Computed values

Crystal	Space group	System	experimental value	Functional	Remark	Result
AlAg	R-3m	-	-	DFT (PBEsol)	-	average DOS within approximately ±0.4 eV of the Fermi level 0.362 states/eV per atom
trigonal AlGa3N3As	#156	neutral Vac(Ga) (next to 3 N), supercell size: 32 atoms	-	revPBE	-	average DOS within approximately ±0.4 eV of the Fermi level 0.144 states/eV per atom
trigonal MgZn2S3 (magnesium zinc sulfide)	#156	neutral Vac(Zn) (site 2 of 2), supercell size: 24 atoms	-	DFT-LDA	-	calculated largest gap near E_F 2.167 eV; calculated HOMO-LUMO energy gap ΔE_HL 0.000 eV
rhombohedral Co3PtSi4 (cobalt platinum silicide)	#146	-	-	PET-OMat-S (machine-learned potential)	-	bulk modulus B_0 206 GPa
tetragonal LaSi2NbO8	#119	(1 0 0)-oriented surface, t_film = 10.3 Å	-	DFT (PBEsol)	-	surface energy 0.5 J m-2
α-tin monoxide	#129	neutral Vac(Sn), (001) biaxial strain ε = -0.75%, 32-atom cell, O-rich limit	-	PBE+D3(BJ)	-	formation energy -0.6 eV
tetragonal hafnium oxide	-	(1 0 0)-oriented surface, t_film = 8.9 Å	-	vdW-DF-cx	-	surface energy 1.9 J m-2
monoclinic TiHfGeSi3	#5	(1 0 0)-oriented surface, t_film = 6.5 Å	-	DFT (PBEsol)	-	average DOS within approximately ±0.2 eV of the Fermi level 0.560 states/eV per atom
HfTiO4	Cm	Nb substituting for Ti (6-fold site), 1 in 8	-	DFT (PBE)	-	total spin magnetic moment of the cell 1 μB; maximum spin magnetic moment on a single atom 0.137 μB
tetragonal Ba2TiO4 (barium orthotitanate)	#139	(0 0 1)-oriented surface, t_film = 20.2 Å	-	hybrid DFT (HSE06)	-	E_vac − E_CBM 1.0 eV
ilmenite-type lithium metaarsenate	-	N(O), 1 out of 24	-	DFT-LDA	doubtful	calculated largest gap near E_F 2.367 eV
monoclinic Pt2GeSi	#11	-	-	PET-OMAD-S (machine-learned potential)	-	volume 16 A^3/atom
AlPb3	Pm-3m	-	-	LAK	doubtful: the cell and its end members may not have kept one structure	ΔE_mix vs. Fm-3m Pb and Fm-3m Al 300.9 meV atom⁻¹
BaSrNb2O6	Cmmm	-	-	revTPSS	-	average DOS within approximately ±0.4 eV of the Fermi level 0.239 states/eV per atom
monoclinic InAl2AsBi2	#8	(0 1 0)-oriented surface, t_film = 8.9 Å	-	DFT (PBEsol)	-	E_vac − E_CBM 3.6 eV
rutile titanium dioxide	#136	(1 0 0)-oriented surface, t_film = 9.2 Å	TiO2 (rutile, P42/mnm): electron affinity = 3.9 eV (approximate)	DFT (PBE)	-	E_vac − E_CBM 5.3 eV
Al4P3Sb	R3m	-	-	DFT (r2SCAN)	doubtful: it includes the strain energy of another functional's geometry	ΔH_f -0.6 eV per atom
cubic Sc3AlN4 (scandium aluminum nitride)	#221	-	-	PET-MAD-S 1.6 (machine-learned potential)	-	Debye characteristic temperature from elastic data 951.4 K
monoclinic SnSSe	#12	sheet, number of layers: 3	-	HSE06@PBE	-	IP 6.6 eV
tetragonal intermetallic LaAuAl3	#107	neutral N(i), supercell size: 25 atoms	-	DFT (PBE)	-	average DOS within approximately ±0.4 eV of the Fermi level 0.333 states/eV per atom
GaAlN2	P3m1	(11-20) surface, 4.7 Å film	-	DFT (PBEsol)	-	E_vac − E_CBM 3.9 eV
trigonal Cd2SeTe	#156	(11-20)-oriented surface, t_film = 8.9 Å	-	BLYP	-	E_vac − E_CBM 3.9 eV
thallium indium disulfide-II	-	(11-20)-oriented surface, t_film = 5.8 Å	bulk TlInS2 (monoclinic layered, C2/c): smallest direct gap = 2.28 eV (300 K, optical measurements)	hybrid DFT (HSE06)	-	calculated direct band gap 1.665 eV
Ge2BiSbTe5	Cm	-	-	PET-OMat-S (machine-learned potential)	-	ω_max(Γ) of the simulation cell 166.1 cm-1
monoclinic SnGeSb2Te2Se3	#8	-	-	DFT (PBE)	-	ΔH_f -0.2 eV per atom
Sc2O3	R-3c	-	Sc2O3 (Ia-3): formation enthalpy = -1908 kJ/mol	DFT (PBE)	-	ΔH_f -3.5 eV per atom
rhombohedral AlGaNP	#160	-	-	DFT (r2SCAN)	-	average DOS within approximately ±0.4 eV of the Fermi level 0.108 states/eV per atom
monoclinic intermetallic RuRhAl2	#6	-	-	SCAN	doubtful	average DOS within approximately ±0.4 eV of the Fermi level 0.322 states/eV per atom
BaHfCCl	R3m	-	-	rSCAN	-	average DOS within approximately ±0.4 eV of the Fermi level 0.327 states/eV per atom
RuCo2	P-3m1	(0001) surface, 6.2 Å film	-	DFT-LDA	-	average DOS within approximately ±0.2 eV of the Fermi level 1.613 states/eV per atom; spin polarization near the Fermi level -21.84 %; maximum spin magnetic moment on a single atom 1.246 μB
rhombohedral CdBe3S3Se	#160	(11-20)-oriented surface, t_film = 9.0 Å	-	DFT (PBE)	-	IP 5.4 eV
tetragonal intermetallic CoAgCu	#107	(1 1 0)-oriented surface, t_film = 3.7 Å	-	PW91	-	work function 4.5 eV